Within hybrid DFT (HSE06), MgSO4 (space group Cmcm) is found to have a calculated smallest direct gap of 7.98 eV.
Within hybrid DFT (HSE06), tetragonal B1 Ba1 Cu1 Nd1 O5 (space group P4bm, tetragonal) (remark: 4f levels left out) is found to have a calculated smallest direct gap of 3.66 eV.
orthorhombic Cd2 Fe2 S10 Zn5 (space group Pma2, orthorhombic) was studied in hybrid DFT (HSE06), where its calculated smallest direct gap equals 1.59 eV.
NdVSbO (space group P4/nmm) was studied in DFT (r2SCAN) (remark: 4f levels left out), where its calculated smallest direct gap equals 0.10 eV.
Within r²SCAN+U, tetragonal Mo1 O5 V1 (space group P4/n, tetragonal) is found to have a calculated smallest direct gap of 1.86 eV. In the lab, Mo1 O5 V1 (P4/n) shows a band gap of 1.6 eV (photoacoustic spectroscopy).
monoclinic Cu1 Fe1 In1 O4 (space group P2/m, monoclinic) was studied in HSE06+D3, where its calculated smallest direct gap equals 3.15 eV, its crystal density equals 6.19 g/cc and its formation energy with respect to competing phases equals 31 meV per atom.
Within hybrid DFT (HSE06), rhombohedral Cs1 F13 Zr3 (space group R-3m, rhombohedral) is found to have a calculated smallest direct gap of 7.93 eV.
TiMoCo2Ge2 (space group P-42c) was studied in hybrid DFT (HSE06), where its calculated smallest direct gap equals 1.24 eV.
Within r²SCAN+rVV10, Ge2S3F2 (space group C2221) is found to have a calculated smallest direct gap of 2.03 eV.
Within r²SCANh, spinel CdGa2O4 is found to have a calculated smallest direct gap of 3.35 eV, a crystal density of 6.63 g/cc and a formation energy with respect to competing phases of -13 meV per atom. Measurements on it find a band gap of 3.5 eV (powder, diffuse reflectance) and a density of 6.62 g/cm³ (spinel, X-ray density).
MgBe6C2N2 (space group R-3m) (no spin) was studied in DFT (r2SCAN), where its calculated smallest direct gap equals 4.48 eV.
Within r²SCAN+rVV10, BaFe2GeSe6 (space group P1) is found to have a calculated smallest direct gap of 1.07 eV.
monoclinic BaBiO3 (space group C2/m, monoclinic) was studied in hybrid DFT (HSE06), where its calculated smallest direct gap equals 1.77 eV.
Within hybrid DFT (HSE06), rhombohedral Fe9 Mg3 N1 O15 (space group R3m, rhombohedral) is found to have a calculated smallest direct gap of 2.67 eV.
Within r²SCAN+rVV10, monoclinic Be1 Cu2 Hg1 O5 (space group P2_1/m, monoclinic) is found to have a calculated smallest direct gap of 0.58 eV.
Within r²SCAN+rVV10, monoclinic O1 S3 Sn2 (space group P2/m, monoclinic) is found to have a calculated smallest direct gap of 1.37 eV.
Cu2MgSiTe4 (space group I-42m) was studied in DFT (r2SCAN), where its calculated smallest direct gap equals 1.08 eV.
orthorhombic Mg3 P2 Se2 Sn1 (space group Pmc2_1, orthorhombic) was studied in r²SCAN+rVV10, where its calculated smallest direct gap equals 1.39 eV.
Y2SbO5 (space group C2) was studied in r²SCAN+rVV10, where its calculated smallest direct gap equals 2.96 eV.
Cu2FeRh3O7 (space group R3m) was studied in r²SCAN+U, where its calculated smallest direct gap equals 1.17 eV.
SnPO3Cl3 (space group P-1) was studied in hybrid DFT (HSE06), where its calculated smallest direct gap equals 4.79 eV.
rhombohedral Mg1 N2 Ti1 (space group R-3m, rhombohedral) was studied in hybrid DFT (HSE06), where its calculated smallest direct gap equals 2.56 eV.
Ba2Sb2Te5 (space group P21/c) (no spin) was studied in HSEsol, where its calculated smallest direct gap equals 1.32 eV and its crystal density equals 6.03 g/cc.
Within r²SCAN+rVV10, triclinic Ge1 O1 S4 V3 (space group P-1, triclinic) is found to have a calculated smallest direct gap of 0.09 eV.